First-principles data

| Crystal | Space group | Method | Atomic volume [Å^3/atom] | experimental value |
|---|---|---|---|---|
| Nb12O29 | C2/m | r²SCAN | 14.1 | volume 13.96 Å³/atom (diffraction) |